Simulation summary

## Rb3InH6 (P2_1/c, no. 14)
DFT-r2SCAN results
volume per atom: 19.3 Å³/atom

## Na2Al2O(BO3)2 (P312, no. 149)
r²SCAN+rVV10 results
volume per atom: 11.7 Å³/atom
expt.: Na2Al2O(BO3)2 (P-31c): volume = 11.78 Å³/atom (diffraction)

## Th3Pt3Sb4 (I-43d, no. 220)
DFT-PBE results
volume per atom: 24.6 Å³/atom

## Cs2SnF6 (P-3m1, no. 164)
DFT-PBE results
volume per atom: 20.9 Å³/atom

## beta1-NiZn (P4/mmm)
DFT-r2SCAN results
volume per atom: 11.6 Å³/atom
expt.: volume = 12.19 Å³/atom (diffraction)

## CaCeTa2O8 (P2), no spin
DFT-r2SCAN results
volume per atom: 12.7 Å³/atom

## PaURh2 (F-43m, no. 216)
DFT-r2SCAN results
volume per atom: 17.7 Å³/atom

## Sr2Cu2O5 (Pmmm, no. 47)
DFT-r2SCAN results
volume per atom: 12.4 Å³/atom

## LiBa2PuO6 (Fm-3m, no. 225)
DFT-r2SCAN results
volume per atom: 14.5 Å³/atom

## Th6O6Te5Cl2 (I4mm)
r²SCAN+rVV10 results
volume per atom: 21.8 Å³/atom

## Gd6InSn (Fm-3m)
DFT-PBE results
volume per atom: 29.2 Å³/atom

## KAl(SO4)2 (P-3, no. 147)
DFT-PBE results
volume per atom: 13.7 Å³/atom
expt.: KAl(SO4)2 (P321): volume = 12.72 Å³/atom (diffraction)

## Bi2HgF8 (C2/m, no. 12)
DFT-PBEsol results
volume per atom: 13.8 Å³/atom

## SbSI (P212121)
DFT-r2SCAN results
volume per atom: 38.1 Å³/atom
expt.: SbSI (Pnma): volume = 29.73 Å³/atom (diffraction)

## La4C (P31m, no. 157)
DFT-r2SCAN results
volume per atom: 31.4 Å³/atom

## Ho3Mg3CuGa2 (P-62m, no. 189)
DFT-r2SCAN results
volume per atom: 21.6 Å³/atom